First-principles data

Mg2Cd2ZnHgTe6 in #1 (C2-type order, 75% pairs of dissimilar atoms) was studied in r2SCAN, where its volume equals 33.6 Å³ per atom.

Within LDA, nonacobalt octasulfide (Co9S8) in #225 (uniaxial strain ε = -2% along [001]) is found to have a volume of 12.8 Å³ per atom. In the lab, unstrained Co9S8 (Fm-3m) shows a volume of 14.39 Å³/atom (diffraction).

ZrPb in #221 was studied in PBEsol, where its volume equals 23.0 Å³ per atom.

ordered W0.5Mo0.5N in #25 was studied in LDA, where its volume equals 9.9 Å³ per atom.

4H-carborundum (under biaxial strain of -1% in the (0001) plane) was studied in GFN1-xTB (tight binding), where its volume equals 11.1 Å³ per atom. In the lab, unstrained SiC (24-layer polytype, R3m) shows a volume of 10.37 Å³/atom (diffraction).

rock-salt silver monochloride in #225 (under biaxial strain of -1.5% in the (110) plane) was studied in GFN1-xTB (tight binding), where its volume equals 21.5 Å³ per atom. When unstrained AgCl (Fm-3m) is measured, the volume is 21.33 Å³/atom (diffraction).

TiTaN2 in #164 was studied in r2SCAN, where its volume equals 10.3 Å³ per atom.

YScN2 in C2/m was studied in PET-MAD-S 1.6+D3(BJ) (machine-learned potential), where its volume equals 12.9 Å³ per atom.

MnCoSiO4 in #62 was studied in PBE+U, where its volume equals 11.3 Å³ per atom.

CuTiPSb in #156 (at a pressure of 2 GPa) was studied in SevenNet-l3i5 (machine-learned potential), where its volume equals 17.1 Å³ per atom.

Ti2ZnN2 in #99 (at a pressure of 10 GPa) was studied in MACE-MPA-0 (machine-learned potential) (remark: doubtful: it relaxed to a cell whose proportions differ from the given one's by over 8%), where its volume equals 13.1 Å³ per atom.

ordered Ni2Ge0.5Sn0.5 in #187 (at a pressure of 5 GPa) was studied in r2SCAN, where its volume equals 12.3 Å³ per atom.